DFT results

mBJ run on RbAlSiO₄ [P6₃, No. 173], in the unit cell of KAlSiO₄ (remark: doubtful) finished: hole mass (harmonic mean over directions) = 2.485 m_e
DFT (PBE) run on clinopyroxene MgGeO₃, external pressure of 6 GPa finished: mean electron effective mass = 0.36 electron masses
DFT (PBE) run on 8H-ZnS [P63mc], -1% biaxial strain in the (10-10) plane finished: hole mass (harmonic mean over directions) = 0.392 m_e, energy relative to the unstrained cell = 1.972 meV/atom, mean in-plane stress, positive in tension = -1.323 GPa [experiment: unstrained ZnS (phase not stated): hole mass = 0.57 m_e (weighted average)]
DFT (PBE) run on ZnSiN₂ [P3m1, No. 156], +2% strain along [0001], no Poisson relaxation finished: calculated band gap = 0.5 eV
DFT (PBEsol) run on Al₇N₂P₃As₂ [Imm2, No. 44], +1% [001] uniaxial strain (remark: doubtful: the gap is so narrow that the bands may be inverted) finished: mean electron effective mass = 0.17 electron masses
PET-OMat-S (machine-learned potential) run on Hf3N4 [Fd-3m] finished: shear modulus (Hill average) = 79.04 GPa, Young's modulus (Hill average) = 210.6 GPa, elastic constant C11 = 278.0 GPa, elastic constant C12 = 175.5 GPa, elastic constant C44 = 105.7 GPa, Poisson's ratio (Hill average) = 0.333
PET-MAD-S 1.6 (machine-learned potential) run on A15 Mo₃Ga, (001)-plane biaxial strain: -2% finished: volume = 15 Å³ per atom [experiment: unstrained Mo3Ga (Pm-3n): volume = 15.06 Å³/atom (30 K, diffraction)]
DFT (PBEsol) run on Rh₂NiCu₂ [Immm, No. 71] finished: volume = 12 Å³ per atom
DFT (PBE) run on monoclinic In₂Ge₂O₇ finished: mean electron effective mass = 0.23 electron masses
DFT-LDA run on NiAs-type CrSb [P63/mmc], spins ferromagnetic finished: density of states within about 0.2 eV of the Fermi level = 0.650 states/eV per atom, mean Fermi velocity = 3.979 10⁵ m/s, spin polarisation near the Fermi level = 20.30 %, largest spin moment on one atom = 2.381 μB [experiment: CrSb (P63/mmc): ordered moment = 2.7 μB (for Cr, 298 K, neutron diffraction)]
DFT (PBEsol) run on Rb₂AuAlF₆ [Fm-3m, No. 225] finished: formation energy = -2.6 eV per atom
GW (G₀W₀@PBEsol) run on Pb2Bi2Se5 [P-3m1] finished: calculated band gap = 0.6 eV
PBE+U run on PbFe₂TiO₆ [R3, No. 146], biaxially strained by +1% in the (0001) plane, cell otherwise fixed finished: largest spin moment on one atom = 4.122 μB
DFT (PBEsol) run on W₂MoO₉ [Cmmm, No. 65] finished: formation energy = -2.1 eV per atom
DFT (PBE) run on InF₃ [Pm-3m, No. 221] finished: calculated band gap = 3.6 eV [experiment: InF3 (R-3c): band gap = 8.2 eV]
r2SCAN meta-GGA run on ordered Ta₂.₅Nb₀.₅VC₄ [P2/m, No. 10], +1% [100] uniaxial strain finished: volume = 11 Å³ per atom